Calculated properties

compound	space group	case	method	remark	result	experimental value
tetragonal PbSn4S5	I4/mmm, no. 139	-	PET-OMat-S (machine-learned potential)	without LO-TO splitting	highest optical phonon frequency at Γ 216 cm^-1	-
orthorhombic tin monoxide	Pmn2_1, no. 31	-	r2SCAN+rVV10	doubtful: it includes the strain energy of another functional's geometry	relative energy E_rel (reference: Cmc21 structure) -51.62 meV per atom	-
tetragonal BaSrTiSnO6	P4/nmm, no. 129	-	rigid-ion Morse (force field)	-	bulk modulus 160 GPa	-
orthorhombic HfZrNb2O8	Amm2, no. 38	-1% biaxial strain in the (001) plane	DFT-r2SCAN	-	energy relative to the unstrained structure 4.378 meV per atom; half-trace of the in-plane stress tensor (compression negative) -6.295 GPa	-
orthorhombic ZrHf2TiS8	C222, no. 21	+3% uniaxial strain along [001], other dimensions held	DFT-PBE	-	calculated lowest direct band-gap energy E_dir 0.253 eV	-
α-magnesium hydride	-	-	DFT-r2SCAN	-	V/N 10 Å3/atom	volume = 10.27 Å³/atom (diffraction)
monoclinic HfGe2TiO8	C2/m, no. 12	+2% biaxial strain in the (010) plane	DFT-HSE06	-	calculated bandgap energy 3.1 eV	-
Cd2TeSe	P-4m2	-4.5% biaxial strain in the (001) plane	DFT-HSE06	-	calculated bandgap energy 1.2 eV	-
Fe2Co2Pd3Ni	P2/m	-0.8% biaxial strain in the (001) plane	DFT-PBE	-	net magnetization 1.4 μ_B/atom	-
cuprostibite (dicopper antimonide)	-	-1% uniaxial strain along [110]	AM05	-	V/N 16 Å3/atom	unstrained Cu2Sb (P4/nmm): volume = 16.28 Å³/atom (diffraction)
orthorhombic WTi3Si4	Pmm2, no. 25	+1% biaxial strain in the (001) plane	DFT-PBE	-	d_max from Ti to its first coordination shell 3.041 Å; relative change in the (001) interplanar spacing -0.908 %	-
Nb2PAsS6	Cm	on the lattice of V2PAsS6	DFT-PBE	-	average DOS within approximately ±0.2 eV of the Fermi level 0.603 states/eV per atom	-
zinc-blende cadmium selenide	-	on the lattice of CdS	DFT-PBEsol	doubtful	εs 11	unstrained CdSe (P63mc): static permittivity = 9.7
orthorhombic CoNiGe2	Pmc2_1, no. 26	-	DFT-PBEsol	-	formation energy from the elements -0.3 eV per atom	-
monoclinic HfTiMo2	P2/m, no. 10	-	BLYP	-	V/N 18 Å3/atom	-
rhombohedral GaAlAsSb	R3m, no. 160	-	PET-OMat-S (machine-learned potential)	-	lowest optical phonon frequency at Γ (imaginary shown as negative) 56.73 cm^-1	-
orthorhombic In4PBi3	Amm2, no. 38	-	DFT (LDA)	-	calculated bandgap energy 0.0 eV	-
tetragonal ZrCrN2	P4/mmm, no. 123	-	DFT-PBEsol	-	average DOS within approximately ±0.2 eV of the Fermi level 0.374 states/eV per atom; average band velocity magnitude at EF 5.443 10⁵ m/s; spin polarisation near the Fermi level 30.05 %; largest single-site spin moment (m_max) 2.510 μ_B	-
tetragonal RbCdScN2	P-4m2, no. 115	-	DFT-PBE	-	calculated lowest direct band-gap energy E_dir 1.321 eV	-
Al3PAs2	Imm2	-	PET-OMAD-S (machine-learned potential)	-	Hill shear modulus 37.44 GPa; Young's modulus E in the Hill approximation 95.76 GPa; Poisson's ratio from the Hill-averaged bulk and shear moduli 0.279; estimated Vickers hardness (empirical correlation) 5.654 GPa; polycrystalline P-wave velocity 6.091 km s⁻¹; polycrystalline transverse sound velocity 3.374 km s⁻¹	-
corundum-type Mg4Ta2O9	-	+2.4% biaxial strain in the (11-20) plane	DFT-PBEsol	-	direction-averaged hole mass mh (harmonic mean) 1.180 m0; energy relative to the unstrained structure 10.22 meV per atom; half-trace of the in-plane stress tensor (compression negative) 6.415 GPa	-
cubic K3SbTe4	I-43m, no. 217	-	MACE-MPA-0 (machine-learned potential)	-	formation energy from the elements -0.7 eV per atom	-
tetragonal LiSbSe2	I4_1/amd, no. 141	-	DFT-r2SCAN	-	formation energy from the elements -0.7 eV per atom	-
orthorhombic Ag2In	Amm2, no. 38	-	DFT-PBE	-	lattice parameter a 4.716 Å; b lattice parameter 3.207 Å; c 15.75 Å; mass density 9.219 g/cm³; average nearest-neighbor distance 2.945 Å	-